Simulation summary

According to HSE, NiAs-type NbS (space group P6_3/mmc) has a volume of 15 Å3/atom. In experiments on it, the volume is 15.42 Å³/atom (diffraction).